DFT results

Compound	Space group	System	Method	Remark	Result	measured
orthorhombic potassium perchlorate	-	-	r2SCAN+D3	-	lattice constant a 8.708 Å; lattice constant b 5.581 Å; lattice constant c 7.170 Å	a = 8.82 Å (oP24, on the paper's own axes)
Ga₂S₅Sn₂	Pna2₁, orthorhombic	-	r²SCAN	-	cohesive energy 3.68 eV per atom	-
MnIrSn	F-43m	-	HSEsol	-	volume 19.1 Å³ per atom	volume 19.69 Å³/atom (diffraction)
C15 Cr₂Zr	Fd-3m, cubic	-	revPBE+D3	-	spin moment of Cr 0.00 μB	-
orthorhombic platinum silicide	-	-	PBEsol	-	formation energy -0.74 eV per atom	formation enthalpy -120 kJ/mol (298.15 K)
C15 PrPt₂	-	-	r2SCAN+D3	-	formation energy -1.11 eV per atom	-
Fe₃Y	R-3m, rhombohedral	-	PBEsol	-	net magnetic moment 1.22 μB per atom	saturation moment per atom 1.31 μB
cerium hexaboride	Pm-3m, cubic	-	HSE06	-	lattice constant a 4.126 Å	a = 4.141 Å (cubic hexaboride)
CrB-type HfPt	-	-	LDA	-	volume 17.9 Å³ per atom	HfPt (Pm-3m): volume 16.85 Å³/atom (diffraction)
monoclinic silver orthovanadate	-	-	vdW-DF2	-	computed band gap 0.98 eV	-
C15 Pt₂Tm	-	-	rev-vdW-DF2	4f moments left out	net magnetic moment 0.00 μB per atom	-
AlB2-type VB2	P6/mmm	-	LDA	-	bulk modulus 316 GPa	bulk modulus 322 GPa
BGO (bismuth germanate)	-	-	BLYP	-	lattice constant a 10.882 Å	a = 10.52 Å
Pd3Pb	Pm-3m	-	revPBE	-	formation energy -0.28 eV per atom	formation enthalpy -118 kJ/mol (give or take 0.032, by direct synthesis calorimetry)
fcc copper	-	-	r2SCANh	-	volume 11.5 Å³ per atom	volume 11.50 Å³/atom (diffraction)
bixbyite indium(III) oxide	Ia-3, cubic	geometry optimized with r2SCAN	r2SCAN with independent particles and r2SCAN's gap, where absorption reaches 1 per μm	-	computed optical gap 2.43 eV	band gap 2.8 eV (cubic, direct)
titanium(III) oxychloride	Pmmn, orthorhombic	-	LDA	-	elastic constant C33 33.0 GPa; elastic constant C44 15.7 GPa; elastic constant C66 50.0 GPa	-
spinel zinc thiochromite	Fd-3m, cubic	-	OFR2	-	lattice constant a 9.912 Å	a = 9.983 Å (spinel)
6H-B Ba₃NiO₉Sb₂	-	-	RPBE	-	formation energy -1.77 eV per atom	-
Ce3Al	P63/mmc	-	optB88-vdW	-	spin moment of Ce 0.64 μB	-
calcium fluoride phosphate	P6₃/m, hexagonal	-	revTPSS	-	bulk modulus 87 GPa	bulk modulus 94 GPa (fluorapatite, mineral, ultrasonic)
YPtSb	F-43m	-	r²SCAN	-	formation energy -1.36 eV per atom	-
AlCl3	C2/m	-	r2SCAN+D3	-	formation energy -1.84 eV per atom	formation enthalpy -704.3 kJ/mol (298.15 K, evaluated thermochemical table)
rubidium	Im-3m, cubic	-	BLYP	-	volume 95.0 Å³ per atom	volume 87.10 Å³/atom (5 K, diffraction)